Calculated properties

Crystal; Space group; System; Theory; Remark; Result; observed
hexagonal BN; -; at 3 GPa; GFN1-xTB (tight binding); -; electron effective mass m* 0.53 m₀; -
Ba2AlTaO6; Fm-3m; started as R-3; GW (G0W0 from PBE); -; calculated energy band gap 5.27 eV; -
SnGeSe2; P4/mmm; -; PBEsol; -; atomic volume 24.0 A^3/atom; -
K2NaFeF6; No. 225; on the lattice of Rb2NaFeF6; MACE-MPA-0 (machine-learned potential); -; lowest zone-centre optic mode frequency (negative when imaginary) -37.28 cm-1; -
Na6ZnSn2; No. 12; -1.6% biaxial strain in the (010) plane; PET-OMat-S (machine-learned potential); -; atomic volume 28.2 A^3/atom; unstrained Na6ZnSn2 (C2/m): volume = 28.26 Å³/atom (293 K, diffraction)
Ba2TiSnO6; No. 123; -; HSEsol; -; calculated minimum vertical band gap 4.444 eV; -
6H-ZnSe; No. 186; +3% uniaxial strain along [1-100]; PBEsol; -; electron effective mass m* 0.09 m₀; unstrained ZnSe (cubic, F-43m): electron mass = 0.16 m_e
Pb4SSeTe2; No. 10; +5.4% shear strain between [100] and [010]; PBE; -; calculated energy band gap 0.36 eV; -
corundum-type In2O3; R-3c; +3% shear strain between [1-100] and [0001]; HSE06@PBE; -; calculated energy band gap 2.66 eV; unstrained In2O3 (corundum (α), R-3c): optical gap = 3.7 eV
NbMn2; No. 194; -0.5% uniaxial strain along [11-20]; MACE-MPA-0 (machine-learned potential); -; "E(ε) − E(0) 0.166 meV atom⁻¹; uniaxial stress (tension positive) -0.806 GPa"; -
Hf2BO; R-3m; -; PBEsol; -; "N(E) within ~0.2 eV of EF 0.305 states/eV per atom; ⟨vF⟩ 6.531 10⁵ m/s"; -
cubic SrTiO3; -; +1.5% biaxial strain in the (111) plane; PBEsol; -; calculated energy band gap 1.69 eV; unstrained SrTiO3 (cubic perovskite, Pm-3m): band gap = 3.1 eV
HoP; No. 225; -; PBEsol; not the ground state; magnetic moment 1.94 μ_B/atom; -
BiSbS3; No. 5; -; LDA; doubtful: it relaxed to a cell whose proportions differ from the given one's by over 8%; calculated energy band gap 0.63 eV; -
NaBe2Ge2; No. 129; -; PET-OMAD-S (machine-learned potential); -; "C44 31.49 GPa; isotropic Poisson ratio (VRH) 0.259; aggregate compressional wave velocity VP 5.416 km/s; transverse elastic wave velocity in the polycrystal 3.090 km/s; Debye temperature from elastic constants 412.8 K"; -
LiPbAs; P42/mmc; -; PBE; -; lowest zone-centre optic mode frequency (negative when imaginary) -114.1 cm-1; -